DFT results

* pyrochlore cadmium pyroniobate: r²SCAN formation energy from the elements -2.36 eV/atom
* Sc18Sn4N17(0001) surface (P-3m1): r²SCAN+rVV10 surface energy γ 0.59 J/m2
* LiPd2Al3 (P-3m1): r²SCAN modulus of elasticity in shear 65 GPa, E 167 GPa
* CdIn4As4Te (C2/m): r²SCAN+rVV10 ΔE vs. competing phases 95 meV/atom, density of states at the Fermi energy 0.13 per eV per atom
* ScZr2B6 (R-3m): r²SCAN D_calc 5.28 g cm⁻³, cohesive energy E_c 6.86 eV/atom, density of states at the Fermi energy 0.177 per eV per atom
* In3Se4 (R-3m): r²SCAN+rVV10 bulk modulus B 41 GPa
* Li2Si7As6 (C2/m): r²SCAN+rVV10 D_calc 3.38 g cm⁻³, ΔE vs. competing phases 22 meV/atom, cohesive energy E_c 3.90 eV/atom
* ZnSc(PO4)(SO4) (I-4m2): a hybrid's calculation of manganese's light (HSE06 ΔSCF on r²SCAN+U's structure, scaled to measurement) Mn²⁺ emission energy 2.56 eV
* BiSbO3(SeO4) (P-3): HSE computed bandgap energy 3.88 eV
* Tl4Ag3AuTi2Te8 (P222), neutral Ag vacancy: r²SCAN+rVV10 net moment change per monovacancy (ΔM_vac) 0.00 Bohr magnetons
* Pd2Zn11 (I-43m): r²SCAN modulus of elasticity in shear 55 GPa, E 143 GPa
* La3SnN (Pm-3m): GGA-PBEsol formation energy from the elements -1.06 eV/atom